Crystal & Space group & System & Theory & Remark & Result & measured \\
\hline
wurtzite ZnTe & P63mc & (11-20) surface, 10.7 Å film & PBEsol & - & electron affinity 3.31 eV & ZnTe (F-43m): electron affinity = 3.53 eV \\
ZrTiN2 & P-6m2 & (11-20) surface, 7.6 Å film & PBEsol & - & density of states within about 0.2 eV of the Fermi energy 0.558 states/eV per atom & - \\
SSeW & P$\bar{3}$m1 & Cl-for-S substitution, 1 in 8 & MS2 & doubtful & total spin moment per cell 0.128 Bohr magnetons; highest spin moment of any atom 0.033 Bohr magnetons & - \\
β-gallium(II) sulfide & - & sheet, 4 layers & LDA & doubtful & average electron effective mass 0.19 m0 & - \\